Task: estimate the PBEsol+SOC result for MgLa2CoO6 (R-3) (+0.8% [0001] uniaxial strain).
Answer: near-Fermi-level density of states (DOS, window half-width ≈ 0.2 eV) 0.558 states/eV per atom, maximum local spin moment 0.746 μB and magnitude of the largest atomic orbital magnetic moment 0.075 μB

Task: estimate the r2SCAN+D3(BJ) result for VSn2Se6 (C2/m) (+3% [010] uniaxial strain, lateral dimensions fixed).
Answer: near-Fermi-level density of states (DOS, window half-width ≈ 0.2 eV) 0.326 states/eV per atom, spin polarization ratio near the Fermi energy 74.91 %, maximum local spin moment 1.433 μB, strain energy 6.313 meV/atom and uniaxial stress (+ tensile, − compressive) 2.820 GPa

Task: estimate the MS-B86bl result for NbWMoS6 (P3m1) (+3% [11-20] uniaxial strain, lateral dimensions fixed).
Answer: near-Fermi-level density of states (DOS, window half-width ≈ 0.2 eV) 0.297 states/eV per atom

Q: What does DFT-HSE06 give for WZnSi2 (I-4m2)?
A: The near-Fermi-level density of states (DOS, window half-width ≈ 0.2 eV) is 0.431 states/eV per atom and the mean carrier speed at the Fermi energy is 5.856 10⁵ m/s.

Q: What does DFT-r2SCAN give for NiGe (Pm-3m)?
A: The near-Fermi-level density of states (DOS, window half-width ≈ 0.2 eV) is 0.458 states/eV per atom, the mean carrier speed at the Fermi energy is 6.697 10⁵ m/s, the Voigt–Reuss–Hill shear modulus is 9.90 GPa, the Hill-averaged Young's modulus is 29.08 GPa, the Voigt-Reuss-Hill Poisson ratio ν_VRH is 0.468 and the longitudinal acoustic velocity (polycrystalline average) is 4.396 km/s.

Q: What does DFT-PBEsol give for gupeiite (triiron silicide)?
A: The near-Fermi-level density of states (DOS, window half-width ≈ 0.2 eV) is 0.918 states/eV per atom, the mean carrier speed at the Fermi energy is 2.045 10⁵ m/s, the spin polarization ratio near the Fermi energy is 14.85 %, the Voigt–Reuss–Hill shear modulus is 111.7 GPa, the Hill-averaged Young's modulus is 288.1 GPa and the second-order elastic constant C11 is 312.3 GPa.
In the lab, it shows a shear modulus of 88 GPa (experimental value quoted from Rausch and Kayser), a Young's modulus of 203.07 GPa and a C11 of 232 GPa (single crystal, 293 K, ultrasonic).

Q: What does DFT (LDA) give for Co5Al (P-62m) (pressurized to 4 GPa)?
A: The near-Fermi-level density of states (DOS, window half-width ≈ 0.2 eV) is 1.336 states/eV per atom, the spin polarization ratio near the Fermi energy is -57.44 % and the maximum local spin moment is 1.314 μB.

Task: estimate the TPSS result for Pd6PbSb (P4/mmm).
Answer: near-Fermi-level density of states (DOS, window half-width ≈ 0.2 eV) 0.480 states/eV per atom

Q: What does DFT-r2SCAN give for Ru8Cu (I4/mmm)?
A: The near-Fermi-level density of states (DOS, window half-width ≈ 0.2 eV) is 0.825 states/eV per atom.

Q: What does DFT-r2SCAN give for D1a WNi4 (at the lattice parameters of MnNi4)?
A: The near-Fermi-level density of states (DOS, window half-width ≈ 0.2 eV) is 0.886 states/eV per atom.

Task: estimate the WC result for MoIr3Pt4 (I4/mmm) (at the lattice parameters of MoCo3Pt4).
Answer: near-Fermi-level density of states (DOS, window half-width ≈ 0.2 eV) 1.090 states/eV per atom

Q: What does DFT-PBEsol give for CoPt4 (I4/mmm)?
A: The near-Fermi-level density of states (DOS, window half-width ≈ 0.2 eV) is 1.372 states/eV per atom, the spin polarization ratio near the Fermi energy is -8.77 %, the Voigt–Reuss–Hill shear modulus is 91.65 GPa, the Hill-averaged Young's modulus is 247.3 GPa, the second-order elastic constant C11 is 461.1 GPa and the second-order elastic constant C12 is 159.4 GPa.

Q: What does DFT (LDA) give for CsCl-type iron monosilicide (-1% [001] uniaxial strain)?
A: The near-Fermi-level density of states (DOS, window half-width ≈ 0.2 eV) is 0.373 states/eV per atom, the strain energy is 1.433 meV/atom and the uniaxial stress (+ tensile, − compressive) is -4.499 GPa.

Task: estimate the DFT-PBEsol result for Y2Mn3FeSi4 (P-4m2).
Answer: near-Fermi-level density of states (DOS, window half-width ≈ 0.2 eV) 0.496 states/eV per atom, spin polarization ratio near the Fermi energy -12.90 % and maximum local spin moment 1.980 μB

Q: What does HISS give for Mn3Ag2 (I4/mmm)?
A: The near-Fermi-level density of states (DOS, window half-width ≈ 0.2 eV) is 0.352 states/eV per atom, the spin polarization ratio near the Fermi energy is -30.82 % and the maximum local spin moment is 4.593 μB.

Q: What does DFT-r2SCAN give for Ga5N3PAs (Imm2)?
A: The near-Fermi-level density of states (DOS, window half-width ≈ 0.2 eV) is 0.059 states/eV per atom.

Q: What does DFT-PBEsol give for V2NiAl2B2 (Cmmm) (-3% biaxial (001) strain at constant perpendicular cell length)?
A: The near-Fermi-level density of states (DOS, window half-width ≈ 0.2 eV) is 0.553 states/eV per atom, the strain energy is 30.11 meV/atom and the mean in-plane stress (negative in compression) is -16.33 GPa.

Task: estimate the DFT (LDA) result for Fe6InSi (R-3m) (NSP calculation).
Answer: near-Fermi-level density of states (DOS, window half-width ≈ 0.2 eV) 1.968 states/eV per atom and energy relative to the ferromagnetically initialized state 118.9 meV per Fe atom

Task: estimate the DFT (LDA) result for Rh4Fe (R-3m) (pressurized to 8 GPa).
Answer: near-Fermi-level density of states (DOS, window half-width ≈ 0.2 eV) 1.279 states/eV per atom, spin polarization ratio near the Fermi energy -0.27 % and maximum local spin moment 2.358 μB

Q: What does DFT (LDA) give for NiCo3Al4 (P4/mmm)?
A: The near-Fermi-level density of states (DOS, window half-width ≈ 0.2 eV) is 0.588 states/eV per atom.

Task: estimate the r2SCAN+D3(BJ)-ATM result for YGe3 (Cmcm) (at 6 GPa).
Answer: near-Fermi-level density of states (DOS, window half-width ≈ 0.2 eV) 0.270 states/eV per atom

Q: What does DFT-PBEsol give for D022 NbNi3 (+2% [001] uniaxial strain, lateral dimensions fixed)?
A: The near-Fermi-level density of states (DOS, window half-width ≈ 0.2 eV) is 0.420 states/eV per atom, the mean carrier speed at the Fermi energy is 4.002 10⁵ m/s, the strain energy is 4.510 meV/atom and the uniaxial stress (+ tensile, − compressive) is 6.490 GPa.

Q: What does rMS-RPBEl give for TiBi (Pm-3m)?
A: The near-Fermi-level density of states (DOS, window half-width ≈ 0.2 eV) is 1.327 states/eV per atom and the mean carrier speed at the Fermi energy is 3.556 10⁵ m/s.

Q: What does HSEsol give for VAg3 (I4/mmm) (remark: not the ground state)?
A: The near-Fermi-level density of states (DOS, window half-width ≈ 0.2 eV) is 0.333 states/eV per atom, the spin polarization ratio near the Fermi energy is 7.74 % and the maximum local spin moment is 3.064 μB.